Calculated properties

GGA-PBEsol run on MnPd2 in Pnma finished: D(E) averaged from about 0.4 eV below to about 0.4 eV above E_F = 0.556 states/eV per atom, largest on-site spin moment = 3.767 μB; vs observed: ordered moment = 4 μB (orthorhombic, powder, for Mn, sample with 32 at% Mn, neutron diffraction)
r²SCAN run on Ni3InSn2 in P6/mmm finished: theoretical energy band gap = 0.00 eV
GGA-PBEsol run on W4Ta3ReSn4 in Amm2 finished: heat of formation = 0.04 eV per atom
PET-OMAD-S (machine-learned potential) run on HfZrTa2NbC5 in Imm2, +3% biaxial strain in the (001) plane finished: strain energy E_s = 31.97 meV atom⁻¹, direction-averaged in-plane stress σ_ip (positive for tension) = 14.50 GPa
BEEF-vdW run on Ir2NiCu2Al5 in Cm finished: D(E) averaged from about 0.2 eV below to about 0.2 eV above E_F = 0.406 states/eV per atom
GGA-PBEsol run on Ga3AlPSb3 in R3m finished: average volume per atom = 26.6 Å^3/atom
rev-vdW-DF2 run on P4SeO7 in P-1, at 2 GPa finished: largest O–ligand distance in the first coordination shell = 1.718 Å, dilatation ΔV/V = -10.28 %
HSE run on rhombohedral BaTiO3 finished: theoretical energy band gap = 3.79 eV; vs observed: BaTiO3 (perovskite, P4mm): band gap = 3.3 eV (approximate)
HSE run on MoPtSe2Te2 in P-3m1 finished: theoretical energy band gap = 0.00 eV
PET-OMat-S (machine-learned potential) run on SrPtGa in P213 finished: Hill-averaged shear modulus G_H = 13.28 GPa, E_VRH = 36.94 GPa, C11 = 70.46 GPa, C12 = 49.42 GPa, C44 = 15.52 GPa, ν (Hill average) = 0.391
PET-OMat-S (machine-learned potential) run on Nb2CoIrNi8 in P-4m2, +0.8% uniaxial strain along [100] finished: average volume per atom = 12.2 Å^3/atom
LDA+U run on NiBiF5 in C2/c, AFM ↑↓↑↓ finished: net magnetic moment μ = 0.00 μ_B/atom
HSE12 run on ordered SnSe0.5Te0.5, nanosheet finished: EA = 3.35 eV
HSE run on Ta3CrW2C3 in P3m1 finished: average volume per atom = 12.5 Å^3/atom
r²SCAN+rVV10 run on HfCrN in P4/nmm, +1% strain applied along the [001] axis finished: theoretical energy band gap = 0.00 eV
r²SCAN run on MgCd2ZnSe4 in P1 finished: theoretical E_g (direct) = 1.673 eV
HSE run on Mg3Al2O6 in R3m finished: theoretical E_g (direct) = 5.471 eV
r²SCAN run on β-brass (CuZn) in Pm-3m finished: D(E) averaged from about 0.2 eV below to about 0.2 eV above E_F = 0.235 states/eV per atom, mean Fermi velocity ⟨v_F⟩ = 13.45 10⁵ m/s
r²SCAN run on GeSn8C in R3m, at 0.5 GPa finished: average volume per atom = 29.9 Å^3/atom
HSE run on Fe9Al2In in P-3m1 finished: theoretical energy band gap = 0.00 eV
r²SCAN run on CoPdSi4 in P4/mmm finished: average volume per atom = 14.0 Å^3/atom
GGA-PBEsol run on Hf2N2Se in P63/mmc, under biaxial strain of -1.6% in the (0001) plane finished: effective mass of electrons = 0.40 m_e
r²SCAN run on Cu2ZnO4 in I41/a, under biaxial strain of +2.4% in the (001) plane finished: theoretical energy band gap = 0.65 eV
GGA-PBEsol run on Ge3Si2C in Cm, under biaxial strain of +2% in the (001) plane finished: D(E) averaged from about 0.2 eV below to about 0.2 eV above E_F = 0.090 states/eV per atom, strain energy E_s = 8.269 meV atom⁻¹, direction-averaged in-plane stress σ_ip (positive for tension) = 3.810 GPa
GGA-PBEsol run on Au5GaP in P4/mmm finished: D(E) averaged from about 0.2 eV below to about 0.2 eV above E_F = 0.329 states/eV per atom
GGA-PBEsol run on KNaTa2O6 in Amm2, +4.5% biaxial strain in the (001) plane finished: strain energy E_s = 55.26 meV atom⁻¹, direction-averaged in-plane stress σ_ip (positive for tension) = 14.91 GPa
SevenNet-0 (machine-learned potential) run on Mn2CoAl2B2 in Cmmm (remark: doubtful: it relaxed to a cell whose proportions differ from the given one's by over 8%) finished: heat of formation = -0.56 eV per atom
GGA-PBEsol run on LiScPdNi in F-43m finished: ρ = 6.265 g cm⁻³, mean nearest-neighbour (NN) spacing = 2.653 Å, unit-cell parameter a = 6.128 Å, Li-site bond length averaged over the 8 nearest neighbours = 2.653 Å
r²SCAN run on Nb3Ni4 in I4/mmm, +1.5% biaxial strain in the (110) plane finished: D(E) averaged from about 0.2 eV below to about 0.2 eV above E_F = 0.617 states/eV per atom, strain energy E_s = 6.463 meV atom⁻¹, direction-averaged in-plane stress σ_ip (positive for tension) = 5.190 GPa
HSE run on CuCNS in P63mc, -1.5% strain applied along the [11-20] axis finished: average volume per atom = 17.8 Å^3/atom; vs observed: unstrained CuCNS (Pbca): volume = 16.53 Å³/atom (diffraction)
r²SCAN run on Ga4Al3N2As5 in R3m finished: ρ = 4.721 g cm⁻³, mean nearest-neighbour (NN) spacing = 2.221 Å, unit-cell parameter a = 3.787 Å, cell length c = 64.78 Å, N-site bond length averaged over the 4 nearest neighbours = 2.150 Å
GGA-PBEsol run on rock-salt MgS finished: ΔE relative to the ZB phase = -78.71 meV atom⁻¹